crystal	symmetry	case	method	remark	result	measured
HfZr2Se6	P-3m1	neutral Hf vacancy, 36-atom cell	LDA	-	largest spin moment on one atom 0.001 μB	-
ordered AlP<sub>0.5</sub>As<sub>0.5</sub>	R3m, rhombohedral	Sn replacing As, Sn doping level: 14.3%	PBE+D3(BJ)	-	calculated widest gap near the Fermi level 0.901 eV; calculated gap between filled and empty levels 0.000 eV	-
ordered Hf<sub>0.6</sub>Zr<sub>0.4</sub>N	Immm, orthorhombic	C replacing N (site 3 of 3), C doping level: 10%	PBEsol	doubtful: the k-mesh, or the interpolation on it, may be too coarse	density of states within about 0.4 eV of the Fermi level 0.283 states/eV per atom	-
SnSiO4	C2221	-	PBE+D3(BJ)	doubtful: it relaxed to a cell whose proportions differ from the given one's by over 8%	hole mass (harmonic mean over directions) 4.746 m_e	-
α-quartz germanium(IV) oxide	P3<sub>2</sub>21, trigonal	(0001) slab, 11.3 Å slab	PBEsol	-	calculated band gap 3.11 eV	bulk GeO2 (hexagonal, quartz type, P3121): band gap 6.6 eV
NiAgIn	P3m1, trigonal	-	PBEsol	-	volume 15.6 Å³ per atom	-
ordered MoSSe<sub>0.5</sub>Te<sub>0.5</sub>	P3m1, trigonal	neutral vacancy on the Te sublattice, pure-element reservoirs, 24-atom supercell	LDA	doubtful: it includes the strain energy of another functional's geometry	defect formation energy 2.12 eV	-
HfWNi4	C2/m	(100) surface, 15.6 Å film	PBE	doubtful: it includes the strain energy of another functional's geometry	surface energy 2.59 J/m²	-
boron nitride	-	Ge replacing B in a sheet, substituted fraction x = 1/16	r2SCAN	doubtful	ionization potential 5.44 eV	-
ordered Sb<sub>2</sub>S<sub>1.5</sub>Te<sub>1.5</sub>	-	neutral vacancy on the Te sublattice (6-fold site) in a sheet, calculated in a cell of 20 atoms	HSE06@PBE	-	electron affinity 4.34 eV	-
In	I4/mmm	(001) surface, 18.0 Å film	PET-OMAD-S (machine-learned potential)	doubtful	surface energy 0.44 J/m²	In (I4/mmm): mean surface energy 0.6 J/m²
3R-MoS2	R3m	In substituting for Mo, 1 in 12	r²SCAN+D3(BJ)	-	lattice constant a 3.218 Å; lattice constant c 18.25 Å; mean distance from the doped site to its 6 nearest neighbours 2.578 Å; change in volume per atom 2.160 %	-
ordered Si<sub>0.5</sub>Sn<sub>0.5</sub>	Pmma, orthorhombic	-	PBE	-	density of states within about 0.4 eV of the Fermi level 0.122 states/eV per atom; shear modulus (Hill average) 33.53 GPa; Young's modulus (Hill average) 83.41 GPa	-
VGaO<sub>3</sub>	R-3, rhombohedral	-	AM05	-	largest spin moment on one atom 1.792 μB	-
carbon	-	2D sheet	RPBE	-	work function 3.97 eV	-
TeSe	P4/mmm, tetragonal	-	PBE+D4	-	energy of formation 0.01 eV per atom	-
TiMoS2Se2	P-6m2	neutral O interstitial, 24-atom cell, from the pure elements	LDA	doubtful: it includes the strain energy of another functional's geometry	defect formation energy -2.34 eV	-
TiCrC<sub>2</sub>	R-3m, rhombohedral	(11-20) slab, 5.9 Å slab	PBE	doubtful: it includes the strain energy of another functional's geometry	surface energy 2.85 J/m²	-
LaTi<sub>2</sub>TaO<sub>8</sub>	I-4m2, tetragonal	(100) slab, 7.1 Å slab	PBE	-	ionization potential 6.81 eV	-
alpha-aluminium trifluoride	R-3c, rhombohedral	neutral vacancy on the F sublattice, 32-atom simulation cell, F-rich chemical potentials	SevenNet-l3i5+D3(BJ) (machine-learned potential)	-	defect formation energy 6.70 eV	-
SiC<sub>7</sub>	P-42m, tetragonal	B replacing C (site 1 of 3), biaxial ε<sub>∥</sub> = +0.8% on (001), doping level 1/28	RPBE+D3	doubtful: it includes the strain energy of another functional's geometry	substitution energy 0.34 eV	-
cubic barium metastannate	Pm-3m, cubic	-	PBE	-	volume 15.1 Å³ per atom	volume 13.87 Å³/atom (diffraction)
HfSnSi2O8	Cm	-	PBE	-	mean distance from Si to its 6 nearest neighbours 1.827 Å	-
SrPbTi2O6	Fm-3m	-	PBE	-	bulk modulus 171 GPa	-